Simulation summary

sulvanite Cu₃NbTe₄ by r2SCAN+rVV10 => compression modulus 38 GPa
Cs6Fe9O16 [R32] by r2SCAN+U => compression modulus 69 GPa
orthorhombic SrTcO₃ by DFT (r2SCAN) => compression modulus 187 GPa
rhombohedral Ti₂FeNi₃ZnSn [R3m, rhombohedral] by DFT (r2SCAN) => compression modulus 163 GPa
orthorhombic Cd₂TeSe [Pna2₁, orthorhombic] by r2SCAN+rVV10 => compression modulus 48 GPa
monoclinic K₂Co₃(P₂O₇)₂·2H₂O [P2₁/c, monoclinic] by r2SCAN+U => compression modulus 62 GPa
monoclinic InAl(BO₃)₂ [C2, monoclinic] by DFT (r2SCAN) => compression modulus 191 GPa
hexagonal Zr₂Be₂SiB [P-62m, hexagonal] by DFT (r2SCAN) => compression modulus 157 GPa
cubic Ta₂ReOs₃Al₂ [Pn-3m, cubic] by DFT (r2SCAN) => compression modulus 285 GPa
cubic Mn₇FeCo₁₆Si₈ [Fm-3m, cubic] by DFT (r2SCAN) => compression modulus 238 GPa
tetragonal Fr₅InTe₄ [P-42m, tetragonal] by r2SCAN+rVV10 => compression modulus 8 GPa
triclinic ZnBeAlSi₂BN₆ [P1, triclinic] by DFT (r2SCAN) => compression modulus 243 GPa
tetragonal Fe₃GaN₄ [I-42m, tetragonal] by DFT (r2SCAN) => compression modulus 176 GPa
triclinic Ag₆MgMo₁₀O₃₃ [P1, triclinic] by r2SCAN+U => compression modulus 50 GPa
rhombohedral InMoO₃ [R3c, rhombohedral] by r2SCAN+U => compression modulus 187 GPa
rhombohedral Bi₃InO₆ [R-3, rhombohedral] by DFT (r2SCAN) => compression modulus 69 GPa
orthorhombic Fr₂Te [Pnma, orthorhombic] by r2SCAN+rVV10 => compression modulus 8 GPa
hexagonal W₂MoN₆ [P-62m, hexagonal] by DFT (r2SCAN) => compression modulus 366 GPa
tetragonal Sc₄TiN₅ [I4/mmm, tetragonal] by DFT (r2SCAN) => compression modulus 226 GPa
orthorhombic MnZn₂As₂ [Ibam, orthorhombic] by DFT (r2SCAN) => compression modulus 41 GPa
tetragonal LiBH₄ (lithium tetrahydridoborate) [P4₂/n, tetragonal] by DFT (r2SCAN) => compression modulus 18 GPa [measured: LiBH4 (Pnma): bulk modulus = 14.5 GPa]
monoclinic Fe₂O₃ (diiron trioxide) [C2/m, monoclinic] by r2SCAN+U+rVV10 => compression modulus 166 GPa [measured: Fe2O3 (corundum type, R-3c): bulk modulus = 219 GPa (single crystal, 300 K, single-crystal X-ray diffraction)]
monoclinic Ni₉Cu₃Ge₁₀Si₂ [Pm, monoclinic] by r2SCAN+rVV10 => compression modulus 136 GPa
monoclinic Sc₄Mn [C2/m, monoclinic] by DFT (r2SCAN) => compression modulus 57 GPa
trigonal Zn₉Be₂Mn₂As₂Te₁₀ [P3m1, trigonal] by r2SCAN+rVV10 => compression modulus 55 GPa
Mn2Co5Sn [Cmmm] by DFT (r2SCAN) => compression modulus 179 GPa
trigonal BaSn₂ [P-3m1, trigonal] by DFT (r2SCAN) => compression modulus 37 GPa
rhombohedral CdGaBiSe [R3m, rhombohedral] by r2SCAN+D4 => compression modulus 47 GPa
CsFe2O4 [P6322] by r2SCAN+U => compression modulus 45 GPa
hexagonal CuFeO₃ [P6₃/mmc, hexagonal] by r2SCAN+U => compression modulus 184 GPa
rock-salt NaCl [Fm-3m, cubic] by r2SCAN+rVV10 => compression modulus 29 GPa [measured: bulk modulus = 26.6 GPa (4.2 K)]
VHBr [Pmmn] by r2SCAN+rVV10 => compression modulus 30 GPa